Li9Ge4 [P63/mmc], -1.2% uniaxial strain along [0001]
functional: GGA-PBE
unit cell dimension a: 4.473 Å
c: 23.51 Å
mass per unit volume: 2.877 g/cm^3
average nearest-neighbour interatomic distance: 2.581 Å
shortest Ge nearest-neighbour distance: 2.403 Å
maximum first-shell Ge–neighbour separation r_max: 3.146 Å
experimental value: unstrained Li9Ge4 (Cmcm): density = 2.71 g/cm³ (single crystal, X-ray density, X-ray diffraction)

PdAl2Ge2 [P-3m1]
functional: LDA
unit cell dimension a: 4.051 Å
c: 6.112 Å
mass per unit volume: 5.842 g/cm^3
average nearest-neighbour interatomic distance: 2.591 Å

Ti₃Zr₃Hf₂Si₈ [Pmm2], 12 GPa
functional: r²SCAN
unit cell dimension a: 3.726 Å
b: 7.577 Å
c: 8.612 Å
mass per unit volume: 6.823 g/cm^3
average nearest-neighbour interatomic distance: 2.632 Å
shortest Hf nearest-neighbour distance: 2.673 Å

ZnHg₂S₂Se [P3m1]
functional: GGA-PBE
unit cell dimension a: 4.151 Å
c: 10.34 Å
mass per unit volume: 6.559 g/cm^3
average nearest-neighbour interatomic distance: 2.515 Å
shortest S nearest-neighbour distance: 2.481 Å
maximum first-shell S–neighbour separation r_max: 2.584 Å

MoReTe4 [P-6m2], at 0.5 GPa
functional: rVV10
unit cell dimension a: 3.650 Å
c: 13.77 Å
mass per unit volume: 8.287 g/cm^3
average nearest-neighbour interatomic distance: 2.750 Å

HfSSe, sheet, +0.8% uniaxial strain along a shortest lattice vector
functional: LDA
unit cell dimension a: 3.648 Å
b: 6.245 Å
average nearest-neighbour interatomic distance: 2.545 Å
thickness d from the bottommost to the topmost atom: 3.178 Å
shortest Se nearest-neighbour distance: 2.630 Å
maximum first-shell Se–neighbour separation r_max: 2.651 Å

silicon(IV) oxide [P6₂22], biaxially strained by -2% in the (112̄0) plane
functional: r²SCAN
unit cell dimension a: 5.014 Å
c: 5.433 Å
mass per unit volume: 2.481 g/cm^3
average nearest-neighbour interatomic distance: 1.601 Å
shortest Si nearest-neighbour distance: 1.599 Å
maximum first-shell Si–neighbour separation r_max: 1.606 Å
experimental value: unstrained SiO2 (β-quartz, P6222): a = 5.01, c = 5.47 Å (high-temperature phase), density = 2.533 g/cm³

NbWMoSi6 [Fmm2], +0.8% biaxial strain in the (001) plane
functional: GGA-PBEsol
unit cell dimension a: 4.588 Å
b: 7.994 Å
c: 13.62 Å
mass per unit volume: 7.199 g/cm^3
average nearest-neighbour interatomic distance: 2.616 Å
shortest Si nearest-neighbour distance: 2.604 Å

ReW₃ [P2/m], biaxially strained by +2% in the (001) plane
functional: GGA-PBEsol
unit cell dimension a: 2.774 Å
b: 4.524 Å
c: 5.111 Å
mass per unit volume: 19.41 g/cm^3
average nearest-neighbour interatomic distance: 2.677 Å
shortest W nearest-neighbour distance: 2.673 Å

NiCoSrBaO₅ [Pmmm], 6 GPa
functional: GGA-PBE
unit cell dimension a: 3.715 Å
b: 5.482 Å
c: 5.511 Å
mass per unit volume: 6.252 g/cm^3
average nearest-neighbour interatomic distance: 2.040 Å
shortest Ba nearest-neighbour distance: 2.727 Å

Sr3MgPtO6 [R-3c]
functional: GGA-PBE
unit cell dimension a: 9.729 Å
c: 11.23 Å
mass per unit volume: 6.257 g/cm^3
average nearest-neighbour interatomic distance: 2.182 Å
shortest Sr nearest-neighbour distance: 2.489 Å
maximum first-shell Sr–neighbour separation r_max: 2.754 Å
experimental value: a = 9.643, c = 11.111 Å (293 K, diffraction)

Cd₂K₄CS₂ [P4/mmm], 0.5 GPa
functional: GGA-PBE
unit cell dimension a: 4.969 Å
c: 9.976 Å
mass per unit volume: 3.083 g/cm^3
average nearest-neighbour interatomic distance: 2.880 Å
shortest S nearest-neighbour distance: 3.074 Å
maximum first-shell S–neighbour separation r_max: 3.085 Å

BiCu₂SbS₄ [P2₁/m], +1.2% axial strain in the [010] direction
functional: GGA-PBE
unit cell dimension a: 6.203 Å
b: 3.941 Å
c: 14.40 Å
mass per unit volume: 5.529 g/cm^3
average nearest-neighbour interatomic distance: 2.373 Å
shortest Bi nearest-neighbour distance: 2.592 Å

WMo₃S₅Se₃ [P3m1], biaxially strained by +0.8% in the (0001) plane
functional: PBE+D3(BJ)
unit cell dimension a: 3.221 Å
c: 24.58 Å
mass per unit volume: 6.532 g/cm^3
average nearest-neighbour interatomic distance: 2.440 Å
shortest Mo nearest-neighbour distance: 2.406 Å
maximum first-shell Mo–neighbour separation r_max: 2.526 Å

TaNbW2S8 [Pmm2]
functional: PBE+D3(BJ)
unit cell dimension a: 3.231 Å
b: 11.96 Å
c: 5.608 Å
mass per unit volume: 6.881 g/cm^3
average nearest-neighbour interatomic distance: 2.420 Å
shortest Nb nearest-neighbour distance: 2.442 Å

Mg5AgAuZn5 [Pm], -0.5% biaxial strain in the (010) plane
functional: GGA-PBEsol
unit cell dimension a: 5.132 Å
b: 3.019 Å
c: 13.62 Å
mass per unit volume: 5.926 g/cm^3
average nearest-neighbour interatomic distance: 2.758 Å
shortest Zn nearest-neighbour distance: 2.670 Å